Simulation summary

Formula & Space group & System & Theory & Remark & Result & expt. \\
\hline
S4 Sb1 Ta1 & Cm & at 4.5 GPa & vdW-DF-cx & - & DOS near E$_{F}$ (about ±0.2 eV) 0.267 states/eV per atom & - \\
Ag1 Cu2 Ni1 & I-4m2 & -2.4% uniaxial strain along [110] & r²SCAN & - & DOS near E$_{F}$ (about ±0.2 eV) 0.445 states/eV per atom; mean Fermi speed 6.176 10⁵ m/s; strain-induced change in total energy 3.677 meV atom⁻¹; uniaxial stress (tension positive) -3.998 GPa & - \\
Al2 Co1 Rh1 & P4/mmm & +0.75% uniaxial strain along [100] & PBE & - & DOS near E$_{F}$ (about ±0.2 eV) 0.386 states/eV per atom; mean Fermi speed 3.708 10⁵ m/s; strain-induced change in total energy 0.569 meV atom⁻¹; uniaxial stress (tension positive) 2.017 GPa & - \\
In1 O3 W1 & Pm-3m & -1.5% uniaxial strain along [001] & PBEsol & doubtful & DOS near E$_{F}$ (about ±0.2 eV) 0.241 states/eV per atom & - \\
Cu1 H2 Zn1 & P4/mmm & - & PBEsol & - & DOS near E$_{F}$ (about ±0.2 eV) 0.241 states/eV per atom; mean Fermi speed 9.071 10⁵ m/s & - \\
Zr2InC & P63/mmc & on the lattice of Ti2InC & PBEsol & - & DOS near E$_{F}$ (about ±0.2 eV) 0.328 states/eV per atom & - \\
Au5 Rb1 & P6/mmm & +5.4% shear strain between [1-100] and [11-20] & LDA & - & DOS near E$_{F}$ (about ±0.2 eV) 0.211 states/eV per atom; strain-induced change in total energy 6.985 meV atom⁻¹; shear component of the stress tensor 1.904 GPa & - \\
C2 Mo1 Si1 & P3m1 & at 12 GPa & PBE & - & DOS near E$_{F}$ (about ±0.2 eV) 0.410 states/eV per atom & - \\
ordered Zr$_{0.2}$Ti$_{0.8}$N & I4/m & -4.5% uniaxial strain along [100] & PBEsol & - & DOS near E$_{F}$ (about ±0.2 eV) 0.400 states/eV per atom; strain-induced change in total energy 35.12 meV atom⁻¹; uniaxial stress (tension positive) -26.39 GPa & - \\
Ge2Ga2Te5 & R3m & +1.5% biaxial strain in the (0001) plane & rev-vdW-DF2 & - & DOS near E$_{F}$ (about ±0.2 eV) 0.301 states/eV per atom; strain-induced change in total energy 2.907 meV atom⁻¹; average in-plane normal stress (+ tensile, − compressive) 1.198 GPa & - \\
MnNi3 & Pmmm & - & WC & - & DOS near E$_{F}$ (about ±0.2 eV) 1.217 states/eV per atom; mean Fermi speed 2.064 10⁵ m/s; spin polarisation near the Fermi level -30.98 %; max. atomic spin moment m$_{s}$ 3.299 Bohr magnetons & MnNi3 (Pm-3m): ordered moment 3.5 μB (for Mn, roughly) \\
Ni3Ag3Sn2 & Pm & +0.8% uniaxial strain along [100] & PBEsol & - & DOS near E$_{F}$ (about ±0.2 eV) 0.476 states/eV per atom; strain-induced change in total energy 0.187 meV atom⁻¹; uniaxial stress (tension positive) 0.607 GPa & - \\
Ge1 Ta1 & F-43m & - & AM05 & - & DOS near E$_{F}$ (about ±0.2 eV) 0.864 states/eV per atom; mean Fermi speed 3.625 10⁵ m/s & - \\
As2 Mn1 Pb1 & R3m & at 4 GPa & BLYP & - & DOS near E$_{F}$ (about ±0.2 eV) 0.502 states/eV per atom; mean Fermi speed 4.452 10⁵ m/s; spin polarisation near the Fermi level 1.74 %; max. atomic spin moment m$_{s}$ 3.797 Bohr magnetons & - \\
Bi5 Hf3 La1 & P-62m & at 4.5 GPa & RPBE & - & DOS near E$_{F}$ (about ±0.2 eV) 0.465 states/eV per atom & - \\
Br4 Fe1 Ni1 & C2/m & on the lattice of FeNiCl4 & rev-vdW-DF2 & - & DOS near E$_{F}$ (about ±0.2 eV) 0.775 states/eV per atom; spin polarisation near the Fermi level -91.91 %; max. atomic spin moment m$_{s}$ 3.436 Bohr magnetons & - \\